{"compound": "B2 NiAl", "method": "PW91", "elastic Debye temperature [K]": 502.9}
{"compound": "InGaAlSb₃", "space_group": "P6₃mc, No. 186", "method": "DFT (r2SCAN)", "elastic Debye temperature [K]": 245.8}
{"compound": "ZrHfN₂", "space_group": "P4/mmm, No. 123", "method": "DFT (PBE)", "elastic Debye temperature [K]": 556.8}
{"compound": "Ni", "method": "DFT (LDA)", "elastic Debye temperature [K]": 525.8, "observed": "Debye temperature = 450 K (face-centered cubic, calorimetric, low-temperature specific heat)"}
{"compound": "face-centered cubic Co", "method": "DFT (r2SCAN)", "elastic Debye temperature [K]": 529.0, "observed": "Debye temperature = 410 K (cubic)"}
{"compound": "In3GaAs3P", "space_group": "Amm2", "method": "MACE-MPA-0 (machine-learned potential)", "elastic Debye temperature [K]": 241.6}
{"compound": "In7AlP6Sb2", "space_group": "Pm", "method": "PET-OMat-S (machine-learned potential)", "elastic Debye temperature [K]": 263.3}
{"compound": "SnSi5", "space_group": "I-4m2", "method": "DFT (PBEsol)", "elastic Debye temperature [K]": 466.9}
{"compound": "beta-Ge₃N₄", "space_group": "P6₃/m, No. 176", "method": "DFT (PBE)", "elastic Debye temperature [K]": 559.9}
{"compound": "Ga₃PAs₂", "space_group": "Imm2, No. 44", "method": "PET-OMAD-S (machine-learned potential)", "elastic Debye temperature [K]": 333.3}
{"compound": "CuAu-ordered Ga₂AsSb", "method": "DFT (r2SCAN)", "elastic Debye temperature [K]": 302.5}
{"compound": "GaAlAs₂", "space_group": "P3m1, No. 156", "method": "DFT (PBE)", "elastic Debye temperature [K]": 348.9}